DFT results

According to r2SCAN+rVV10, a (11-20)-oriented surface of Ag₂SrTe₂ (P-3m1, No. 164) (9.3 Å film) has a surface formation energy of 0.5 J m-2.

According to r2SCAN+D3(BJ)-ATM+SOC, the (101) surface of Zr4In2N (I41/amd) (8.7 Å film) has a DOS within ~0.2 eV of E_F of 0.846 states/eV per atom.

According to DFT (PBEsol), the (10-11) surface of Pd3S2 (R32) (8.7 Å film) has a surface formation energy of 0.7 J m-2.

At the optB86b-vdW level, a neutral B-site vacancy (site 2 of 3) in Al₂ScB₃N₆ (Cm, No. 8) (36-atom cell, from the pure elements) (remark: doubtful: it includes the strain energy of another functional's geometry) shows an E_form of 4.7 eV.

According to r2SCAN+rVV10, PtPd₄Mn (C2/m, No. 12) (remark: not the ground state) has a V/N of 15 Å³ per atom.

According to DFT (PBEsol), a (010)-oriented surface of NiHf₂P (P2₁/m, No. 11) (3.6 Å film) has a work function of 3.7 eV.

In experiments on Nb (Im-3m), the mean surface energy is 2.1 J/m² (high temperature, near melting point). At the DFT (PBEsol) level, a (111)-oriented surface of niobium metal (Nb) (Fd-3m, No. 227) (11.0 Å film) shows a surface formation energy of 2.6 J m-2.

According to hybrid DFT (HSE06), AgRuO₄ (C2/c, No. 15) has a DOS within ~0.4 eV of E_F of 0.260 states/eV per atom.

According to hybrid DFT (HSE06), InAuPdY (F-43m, No. 216) has a theoretical bandgap of 0.0 eV.

According to rVV10, neutral Cu in an interstitial position in ZnSn₃Cd₂O₆ (Cm, No. 8) (24-atom cell, from the pure elements) (remark: doubtful: it relaxed to a cell whose proportions differ from the given one's by over 8%) has an E_form of 1.2 eV.

At the DFT (PBEsol) level, the (100) surface of TaAlB (Cmcm) (9.9 Å film) shows a work function of 4.5 eV.

At the PET-OMat-S (machine-learned potential) level, Sn₂Ag₄Ba₃ (C2/m, No. 12) shows a V/N of 33 Å³ per atom.

At the DFT (r2SCAN) level, the (10-10) surface of Sc6MoAs2 (P-62m) (18.8 Å film) shows an avg. NN distance r_NN of 2.781 Å, a slab thickness between the outermost nuclei of 17.29 Å and a shortest nearest-neighbor distance of 2.678 Å.

When TaPd3 (I4/mmm) is measured, the formation enthalpy is -144.4 kJ/mol (direct synthesis calorimetry at 1473 K). At the optB88-vdW level, TaPd3 (Pmmn) (remark: doubtful: it includes the strain energy of another functional's geometry) shows a ΔH_f of -0.5 eV atom⁻¹.

According to DFT (r2SCAN), a neutral N-site vacancy in RuMn₂C₆N₆ (P-31m, No. 162) (30-atom cell) (remark: doubtful) has a theoretical largest energy gap near the Fermi level of 1.560 eV and a theoretical E_LUMO − E_HOMO of 1.560 eV.

At the mBEEF level, a (0001)-oriented surface of Ga₂Mg (P6₃/mmc, No. 194) (6.8 Å film) (remark: doubtful: the cells may differ in a second way, such as a distortion that only some of them made, so their differences needn't come from the stated change) shows a DOS within ~0.2 eV of E_F of 0.388 states/eV per atom.